Calculated properties

Crystal & Space group & System & Method & Remark & Result & measured \\
\hline
Pd1 Ru1 Zr4 & P4/mmm, tetragonal & - & DFT (r2SCAN) & - & volume 19.5 Å³ per atom & - \\
Si2CGe & Pmc21 & -1% biaxial strain in the (100) plane & DFT (r2SCAN) & - & longest distance from C to its first shell of neighbours 1.990 Å; strain normal to the (100) plane 0.423 % & - \\
BaSnScNbO6 & R3m & - & SOGGA & doubtful: it includes the strain energy of another functional's geometry & formation energy -2.75 eV per atom & - \\
C1 Se2 & Pa-3, cubic & - & MGGAC & - & mean electron effective mass 1.91 electron masses & - \\
C15 PuRh2 & - & - & optB86b-vdW & - & density of states within about 0.2 eV of the Fermi level 2.487 states/eV per atom; spin polarisation near the Fermi level 81.17 %; largest spin moment on one atom 4.991 μB & - \\
Al4 Co2 Cu1 Ru1 & R-3m, rhombohedral & - & PBEsol+DMFT & - & largest lasting moment of a d shell in the paramagnet 0.315 μB; largest instantaneous moment of a d shell 1.350 μB; mass enhancement of the quasiparticles 1.408 & - \\
Cd6 Se5 Te3 Zn2 & P3m1, trigonal & - & Stillinger-Weber (force field) & without LO-TO splitting & highest zone-center phonon frequency 300 cm⁻¹ & - \\
Ag1 Br4 Cu1 Zn1 & P1, triclinic & P1 order with 67% unlike pairs & DFT (LDA) & - & mean electron effective mass 0.24 electron masses & - \\
Mn1 O4 Rb3 & I-42m, tetragonal & at 0.5 GPa & PET-OMat-S (machine-learned potential) & - & volume 21.4 Å³ per atom & - \\
C5H11NO2 & P2_1/c, monoclinic & at 4 GPa & rVV10 & without LO-TO splitting & highest zone-center phonon frequency 3430 cm⁻¹ & - \\
Sb1 Se3 Sm4 & I4/mmm, tetragonal & - & DFT (PBEsol) & - & net magnetic moment 2.87 μB per atom & - \\
Co1 Ni6 Pt1 & Pmm2, orthorhombic & - & MACE-MPA-0 (machine-learned potential) & without LO-TO splitting & highest zone-center phonon frequency 266 cm⁻¹ & - \\
S1 Sc2 Se1 Te1 & Pm, monoclinic & - & PET-OMat-S+D3(BJ) (machine-learned potential) & - & formation energy -1.61 eV per atom & - \\
B4 Lu2 Pd5 & Fmmm, orthorhombic & - & hybrid DFT (HSE06) & - & formation energy -0.43 eV per atom & - \\
Ag1 Mn2 Sc3 & P4/mmm, tetragonal & - & rev-vdW-DF2 & doubtful: it includes the strain energy of another functional's geometry & formation energy -0.07 eV per atom & - \\
Au8 In5 Ni1 & Amm2, orthorhombic & - & DFT (r2SCAN) & - & density 13.91 g/cm³; mean distance to the nearest neighbour 2.814 Å; lattice constant a 4.430 Å; lattice constant b 3.297 Å; lattice constant c 36.09 Å; mean distance from the Au site to its 12 nearest neighbours 3.008 Å & - \\
Cs3 Nb1 O4 & I-42m, tetragonal & - & SevenNet-l3i5 (machine-learned potential) & - & volume 28.3 Å³ per atom & - \\
Ag1 Au1 Ni8 Sn2 & P3m1, trigonal & - & DFT (PBEsol) & - & density 10.83 g/cm³; mean distance to the nearest neighbour 2.513 Å; lattice constant a 4.164 Å; lattice constant c 10.34 Å; mean distance from the Ag site to its 8 nearest neighbours 2.623 Å & - \\
Mn1 Sb2 Ti1 & P-3m1, trigonal & on the lattice of MnHfSb2 & hybrid DFT (HSE06) & - & net magnetic moment 1.24 μB per atom & - \\
Sc2ZrIn & P4/mmm & - & LAK & - & formation energy -0.27 eV per atom & - \\
Ge3 Se5 Sn3 Te1 & P4mm, tetragonal & - & DFT (r2SCAN) & - & computed band gap 0.31 eV & - \\
Bi1 Cl6 Cs1 & R-3m, rhombohedral & on the lattice of CsSbCl6 & DFT (PBEsol) & - & computed smallest direct gap 0.500 eV & - \\
C1 Ge1 Ru2 Tb1 & Cmcm, orthorhombic & - & PET-OMat-S (machine-learned potential) & - & formation energy -0.50 eV per atom & - \\
Au4 Cu3 Hg1 & I4/mmm, tetragonal & - & MACE-MPA-0 (machine-learned potential) & - & volume 16.3 Å³ per atom & - \\
Cl6 Ga1 Ta2 & C2/m, monoclinic & -1.5% biaxial strain in the (001) plane & r²SCAN+rVV10 & - & longest distance from Cl to its first shell of neighbours 2.540 Å; strain normal to the (001) plane 0.542 % & - \\
O8 Ti3 V1 & Immm, orthorhombic & - & hybrid DFT (HSE06) & - & volume 10.1 Å³ per atom & - \\
Hf1 O6 Ti1 Zr1 & I4mm, tetragonal & - & DFT (r2SCAN) & - & computed smallest direct gap 1.897 eV & - \\
Al1 Cu2 O4 V1 & P-3m1, trigonal & - & DFT (r2SCAN) & - & volume 10.4 Å³ per atom & - \\
Ag3 P11 & Cm, monoclinic & at 1.5 GPa & DFT (r2SCAN) & - & volume 19.9 Å³ per atom & Ag3 P11 (Cm) at ambient pressure: volume 20.31 Å³/atom (diffraction) \\
Al1 Co4 Nb1 & F-43m, cubic & - & DFT (r2SCAN) & - & lattice constant a 6.580 Å; density 8.290 g/cm³; mean distance to the nearest neighbour 2.445 Å & - \\
Ge1 Si5 & P2/c, monoclinic & +3% biaxial strain in the (001) plane & hybrid DFT (HSE06) & - & lattice constant a 5.640 Å; lattice constant b 5.640 Å; lattice constant c 8.511 Å; density 2.770 g/cm³; mean distance to the nearest neighbour 2.393 Å; shortest distance from Ge to its first shell of neighbours 2.426 Å & - \\
C6H10O6 & C2, monoclinic & at 2 GPa & evGW0@r²SCAN & - & computed band gap 8.31 eV & - \\